First-principles data

crystal; symmetry; system; observed; functional; result
WMoSe4; Pmma, orthorhombic; -; -; rev-vdW-DF2; "lattice constant a 13.08 Å; unit-cell parameter b 3.302 Å; unit cell dimension c 5.721 Å; density 8.004 g/cm³; mean nearest-neighbour (NN) spacing 2.539 Å"
V2Rh3Ge; P63/mmc; -; -; PBE; "lattice constant a 5.268 Å; unit cell dimension c 7.336 Å"
Nb2SiC; P4/mmm, tetragonal; under biaxial strain of -2% in the (001) plane; -; PBE; "lattice constant a 3.352 Å; unit cell dimension c 4.883 Å; density 6.838 g/cm³; mean nearest-neighbour (NN) spacing 2.370 Å; shortest Nb nearest-neighbour distance 2.370 Å; maximum first-shell Nb–neighbour separation r_max 2.442 Å"
LaYGa2S6; P4/mmm, tetragonal; -; -; PBEsol; "lattice constant a 4.676 Å; unit cell dimension c 9.332 Å; density 4.553 g/cm³; mean nearest-neighbour (NN) spacing 2.519 Å"
Mn21B6Pb2; Fm-3m, cubic; -; -; PBE; lattice constant a 10.76 Å
PdTeSe; P3m1, trigonal; under biaxial strain of -1% in the (11-20) plane; -; PBE+D3(BJ); "lattice constant a 3.894 Å; unit cell dimension c 14.42 Å; density 8.152 g/cm³; mean nearest-neighbour (NN) spacing 2.602 Å; shortest Te nearest-neighbour distance 2.645 Å; maximum first-shell Te–neighbour separation r_max 2.659 Å"
Ba3Cd2As4; C2/m, monoclinic; -3.6% strain applied along the [010] axis; Ba3Cd2As4 (C2/m): a = 17.089, b = 4.608, c = 7.304 Å (single crystal, 296 K, single-crystal X-ray diffraction, on the paper's own axes); PBE; "lattice constant a 17.40 Å; unit-cell parameter b 4.487 Å; unit cell dimension c 7.527 Å; density 5.711 g/cm³; mean nearest-neighbour (NN) spacing 2.907 Å; shortest Cd nearest-neighbour distance 2.739 Å"
Cs4PbSnSe6; Cm; +1% biaxial strain in the (001) plane; -; PBE; "lattice constant a 15.47 Å; unit-cell parameter b 7.729 Å; unit cell dimension c 10.93 Å; density 4.180 g/cm³; mean nearest-neighbour (NN) spacing 2.946 Å; shortest Cs nearest-neighbour distance 3.657 Å"
ZrTiCu2; P4mm; -; -; PBEsol; "lattice constant a 4.390 Å; unit cell dimension c 9.601 Å; density 7.165 g/cm³; mean nearest-neighbour (NN) spacing 2.666 Å"
bcc V; -; -; a = 3.03 Å (bcc), density = 6.09 g/cm³ (298 K, X-ray density); PBEsol; "lattice constant a 2.960 Å; density 6.525 g/cm³; mean nearest-neighbour (NN) spacing 2.563 Å; shortest V nearest-neighbour distance 2.563 Å; maximum first-shell V–neighbour separation r_max 2.563 Å"
Sc2BC2; I4/mmm; -; a = 3.326, c = 10.674 Å (diffraction); PBE; "lattice constant a 3.340 Å; unit cell dimension c 10.69 Å; density 3.475 g/cm³; mean nearest-neighbour (NN) spacing 1.783 Å"
NiAs-type MnSe; -; -; "a = 3.87, c = 6.3 Å (NiAs type, powder, 4.2 K, neutron diffraction); MnSe (cubic, Fm-3m): density = 5.59 g/cm³ (288 K)"; PBE; "lattice constant a 3.788 Å; unit cell dimension c 6.173 Å; density 5.797 g/cm³; mean nearest-neighbour (NN) spacing 2.677 Å; shortest Se nearest-neighbour distance 2.677 Å; maximum first-shell Se–neighbour separation r_max 2.677 Å"
ScAlN2; P3m1, trigonal; -; -; PBE; "lattice constant a 3.340 Å; unit cell dimension c 5.210 Å; density 3.298 g/cm³; mean nearest-neighbour (NN) spacing 1.953 Å; shortest Sc nearest-neighbour distance 2.035 Å; maximum first-shell Sc–neighbour separation r_max 2.167 Å"
V9TlGe2; Pmmm, orthorhombic; -; -; PBE; "lattice constant a 4.828 Å; unit-cell parameter b 4.861 Å; unit cell dimension c 14.56 Å"
SnGe3Te4; C2/m; +1.6% uniaxial strain along [001]; -; PBEsol; "lattice constant a 14.00 Å; unit-cell parameter b 4.210 Å; unit cell dimension c 7.468 Å; density 6.509 g/cm³; mean nearest-neighbour (NN) spacing 2.952 Å; shortest Ge nearest-neighbour distance 2.924 Å"
Pd2Ni2GeSi; P-6, hexagonal; -; -; PBE; "lattice constant a 6.250 Å; unit cell dimension c 7.067 Å; density 8.980 g/cm³; mean nearest-neighbour (NN) spacing 2.401 Å; shortest Ge nearest-neighbour distance 2.387 Å; maximum first-shell Ge–neighbour separation r_max 2.673 Å"